C9H8BrNO (P-1): theory against experiment

Volume: calculated: rVV10 9.969 Å³/atom; MACE-MPA-0+D3(BJ) (machine-learned potential) 10.69 Å³/atom; r²SCAN+D3(BJ) 10.04 Å³/atom | lab: 10.67 Å³/atom (298 K, diffraction)